{"compound": "Rb3TeF", "space_group": "Pm-3m", "method": "HSE06", "cell parameter a [Å]": 5.553, "calculated density [g/cm3]": 3.907, "mean nearest-neighbour (NN) spacing [Å]": 3.007, "distance from tellurium to the closest atom in its first coordination shell [Å]": 3.927, "longest Te–neighbour distance in the first coordination sphere [Å]": 3.927}
{"compound": "ScGe2", "space_group": "Cmcm", "system": "+3.6% uniaxial strain along [001]", "method": "r²SCAN", "cell parameter a [Å]": 3.834, "lattice parameter b [Å]": 14.91, "c [Å]": 3.925, "calculated density [g/cm3]": 5.632, "mean nearest-neighbour (NN) spacing [Å]": 2.718, "distance from germanium to the closest atom in its first coordination shell [Å]": 2.580}
{"compound": "Cu2Bi2O2SSe", "space_group": "P4mm", "method": "r²SCAN+D3(BJ)", "cell parameter a [Å]": 3.872, "c [Å]": 8.738, "calculated density [g/cm3]": 8.720, "mean nearest-neighbour (NN) spacing [Å]": 2.348, "distance from sulfur to the closest atom in its first coordination shell [Å]": 2.345, "longest S–neighbour distance in the first coordination sphere [Å]": 2.345}
{"compound": "Mg2Cd2HgSeTe4", "space_group": "Cm", "method": "HSE06", "cell parameter a [Å]": 23.67, "lattice parameter b [Å]": 4.563, "c [Å]": 6.407, "calculated density [g/cm3]": 5.298, "mean nearest-neighbour (NN) spacing [Å]": 2.733, "angle between the a and c axes of the conventional cell [°]": 105.6}
{"compound": "Pb2SeTe", "space_group": "Pmm2", "system": "uniaxial [010] strain of +1.6%", "method": "HSE06", "cell parameter a [Å]": 4.474, "lattice parameter b [Å]": 6.459, "c [Å]": 4.573, "calculated density [g/cm3]": 7.803, "mean nearest-neighbour (NN) spacing [Å]": 3.059, "distance from lead to the closest atom in its first coordination shell [Å]": 2.962}
{"compound": "TiAuIn2", "space_group": "P4/mmm", "method": "r²SCAN", "cell parameter a [Å]": 4.323, "c [Å]": 4.094, "calculated density [g/cm3]": 10.29, "mean nearest-neighbour (NN) spacing [Å]": 2.977, "average nearest-neighbor distance around In (CN = 12) [Å]": 3.004}
{"compound": "Ga2Al2N3P", "space_group": "P3m1", "system": "pressurized to 5 GPa", "method": "r²SCAN", "cell parameter a [Å]": 3.264, "c [Å]": 10.80, "calculated density [g/cm3]": 4.439, "mean nearest-neighbour (NN) spacing [Å]": 1.963, "average distance from the P site to its 4 nearest neighbors [Å]": 2.227}
{"compound": "YGaAl2N4", "space_group": "Pmm2", "system": "+1.2% uniaxial strain along [010]", "method": "r²SCAN", "cell parameter a [Å]": 3.272, "lattice parameter b [Å]": 6.740, "c [Å]": 4.472, "calculated density [g/cm3]": 4.522, "mean nearest-neighbour (NN) spacing [Å]": 1.961, "distance from aluminum to the closest atom in its first coordination shell [Å]": 1.911}
{"compound": "Y2CN2O2", "space_group": "P63/mmc", "method": "r²SCAN", "cell parameter a [Å]": 3.706, "c [Å]": 16.38, "calculated density [g/cm3]": 4.258, "mean nearest-neighbour (NN) spacing [Å]": 1.798}
{"compound": "Hf2PbC", "space_group": "P63/mmc", "system": "+0.75% biaxial strain in the (0001) plane", "experiment": "unstrained Hf2PbC (P63/mmc): a = 3.358 Å (powder)", "method": "r²SCAN", "cell parameter a [Å]": 3.396, "c [Å]": 14.53, "calculated density [g/cm3]": 13.19, "mean nearest-neighbour (NN) spacing [Å]": 2.502, "distance from carbon to the closest atom in its first coordination shell [Å]": 2.291, "longest C–neighbour distance in the first coordination sphere [Å]": 2.291}
{"compound": "Ti2HfCN2", "space_group": "I4/mmm", "method": "PBEsol", "cell parameter a [Å]": 3.101, "c [Å]": 12.92, "calculated density [g/cm3]": 8.398, "mean nearest-neighbour (NN) spacing [Å]": 2.110}
{"compound": "tin germanide (Sn3Ge5)", "space_group": "P-4m2", "system": "(110)-plane biaxial strain: +1.5%", "method": "r²SCAN", "cell parameter a [Å]": 4.259, "c [Å]": 12.24, "calculated density [g/cm3]": 5.379, "mean nearest-neighbour (NN) spacing [Å]": 2.608, "distance from germanium to the closest atom in its first coordination shell [Å]": 2.539, "longest Ge–neighbour distance in the first coordination sphere [Å]": 2.655}
{"compound": "ε-TaN", "space_group": "P-62m", "system": "(0001)-plane biaxial strain: +0.8%", "experiment": "unstrained TaN (P-62m): a = 5.196, c = 2.911 Å (powder, diffraction); unstrained TaN (hexagonal, P-62m): density = 14.1 g/cm³ (directly measured, not X-ray density)", "method": "r²SCAN", "cell parameter a [Å]": 5.243, "c [Å]": 2.899, "calculated density [g/cm3]": 14.07, "mean nearest-neighbour (NN) spacing [Å]": 2.092, "distance from tantalum to the closest atom in its first coordination shell [Å]": 2.052, "longest Ta–neighbour distance in the first coordination sphere [Å]": 2.172}
{"compound": "Cu2CdSnSeTe3", "space_group": "Cm", "system": "uniaxial [010] strain of +1.5%", "method": "r²SCAN", "cell parameter a [Å]": 8.699, "lattice parameter b [Å]": 8.841, "c [Å]": 7.399, "calculated density [g/cm3]": 5.886, "mean nearest-neighbour (NN) spacing [Å]": 2.551, "distance from selenium to the closest atom in its first coordination shell [Å]": 2.444}
{"compound": "WNi4", "space_group": "I4/m", "experiment": "a = 5.73, c = 3.553 Å (tetragonal b.c., ordered, X-ray diffraction)", "method": "r²SCAN", "cell parameter a [Å]": 5.684, "c [Å]": 3.515, "calculated density [g/cm3]": 12.24, "mean nearest-neighbour (NN) spacing [Å]": 2.509}
{"compound": "mercury tin lead sulfide (Hg4SnPb3S4)", "space_group": "P3m1", "method": "PBEsol", "cell parameter a [Å]": 8.276, "c [Å]": 5.284, "calculated density [g/cm3]": 8.852, "mean nearest-neighbour (NN) spacing [Å]": 2.779}